Computed values

Crystal  Space group  Case  measured  Method  Remark  Result
layered perovskite distrontium ruthenate  I4/mmm  -  a = 3.87, c = 12.74 Å (K2NiF4 type)  vdW-DF-cx  -  a-axis lattice constant 3.842 Å; lattice constant c 12.734 Å
Pb2RbBr5  I4/mcm  -  a = 8.43, c = 14.5 Å (K3_4)  BEEF-vdW  -  a-axis lattice constant 8.680 Å; lattice constant c 15.276 Å
Hg3Bi2S2Cl8  C2/m  on the r2SCAN+rVV10 structure  optical gap = 3.26 eV (at an unstated temperature, by optical measurement)  PBE0  -  calculated direct band gap 4.82 eV
dwornikite (NiSO4·H2O)  -  -  -  rVV10  in its own antiferromagnetic order  net spin moment 0.00 μB per atom
La5Ge3  P63/mcm  -  -  revPBE+D3  -  ΔEf -0.72 eV per atom
NaCl-type thorium monosulfide  -  -  volume = 22.93 Å³/atom (diffraction)  PET-OMat (a learned potential that was trained on PBE), at its own relaxed structure and not DFT's  -  atomic volume 23.4 Å³ per atom
D023 zirconium trialuminide  I4/mmm  -  volume = 17.34 Å³/atom (diffraction)  DFT-PBEsol  -  atomic volume 17.1 Å³ per atom
AlPd2  Pnma  on the r2SCAN structure  -  RPA  -  energy of cohesion 4.31 eV per atom
hexagonal gallium(II) sulfide  -  -  smallest direct gap = 3.05 eV (hexagonal)  DFT-PBE  -  calculated direct band gap 2.03 eV
atokite (SnPd3)  -  -  -  hybrid DFT (HSE06)  -  ΔEf -0.63 eV per atom
BaNiF4  Cmc21  -  -  r2SCAN0  -  ΔEf -3.60 eV per atom
Cr5Si3  I4/mcm  -  -  DFT (LDA)  -  net spin moment 0.00 μB per atom
rutile-type ferrous fluoride  -  -  FeF2 (amorphous): saturation moment per atom = 1.3 μB (film, approximate; saturated at high field, below 21 K, magnetization)  vdW-DF-cx  in its own antiferromagnetic order  net spin moment 0.00 μB per atom
corundum-type Mg4Ta2O9  P-3c1  -  static permittivity = 11.5 (powder, microwave dielectric measurement)  PBE+D3  -  low-frequency dielectric constant 12.5
gamma′-Ni3Al  Pm-3m  on the r2SCAN structure  cohesive energy = 4.62 eV per atom (L1_2)  RPA  -  energy of cohesion 4.43 eV per atom
alpha-boron suboxide  -  -  shear modulus = 204 GPa, Young's modulus = 484 GPa (polycrystal, 99% dense, pulse-echo ultrasound)  B3LYP  -  isotropic modulus of rigidity 224 GPa; E (polycrystalline average) 510 GPa; ν (polycrystalline) 0.137; C11 620 GPa; C12 119 GPa; C13 45.2 GPa
perovskite potassium trifluorozincate  Pm-3m  on the r2SCAN structure  refractive index = 1.53 (at 589 nm)  r2SCAN with independent particles and HSE06's gap, at long wavelengths  -  refractive index (RI) 1.48; optical birefringence 0.000
SeCl4  C2/c  -  -  DFT-PBE  it relaxed far from the starting structure  a-axis lattice constant 18.210 Å; lattice constant b 10.207 Å; lattice constant c 17.043 Å; angle between the a and c axes 114.32 degrees
antifluorite dipotassium sulfide  -  on the r2SCAN+rVV10 structure  -  QSGW  -  calculated band gap 5.43 eV
Th2S3  Pnma  -  -  HSE06+D3  -  calculated band gap 0.00 eV
MnNa2Ge2Se6  I4/mcm  -  volume = 26.19 Å³/atom (153 K, diffraction)  DFT (r2SCAN)  -  atomic volume 26.9 Å³ per atom
A15 IrTi3  -  -  volume = 15.64 Å³/atom (diffraction)  r2SCAN+D4  -  atomic volume 15.6 Å³ per atom
C15 Fe2Lu  -  -  a = 7.222 Å (C15 Cu2Mg type)  OFR2  -  a-axis lattice constant 7.049 Å
hauerite (manganese disulfide)  Pa-3  -  -  PBE+U  -  calculated direct band gap 1.77 eV
Sc2Cu2Sr3O5S2  I4/mmm  -  -  PBE+D3  -  ΔEf -2.49 eV per atom
spinel Rh2CuS4  -  -  volume = 16.76 Å³/atom (diffraction)  DFT-PBE  -  atomic volume 17.1 Å³ per atom
Cs2CuCl4 (cesium tetrachlorocuprate(II))  Pnma  -  volume = 32.85 Å³/atom (diffraction)  r2SCAN+D4  -  atomic volume 32.5 Å³ per atom
ferberite (iron(II) tungstate)  P2/c  -  -  PBE0  -  calculated direct band gap 3.22 eV
tetragonal Na3PS4  P-421c  -  volume = 21.44 Å³/atom (300 K, diffraction)  revPBE  -  atomic volume 23.4 Å³ per atom
CsCl-type CdTm  Pm-3m  -  -  r2SCAN+D4  -  C33 90.5 GPa; C44 52.9 GPa; C66 52.9 GPa
WCaSr2O6  P21/c  -  optical gap = 3.6 eV (at room temperature, from the onset of optical absorption)  B3LYP  -  calculated direct band gap 4.99 eV
KNbO3 (potassium niobium oxide)  Pm-3m  -  KNbO3 (Amm2): bulk modulus = 142 GPa (high-pressure X-ray diffraction)  MS2  -  B0 192 GPa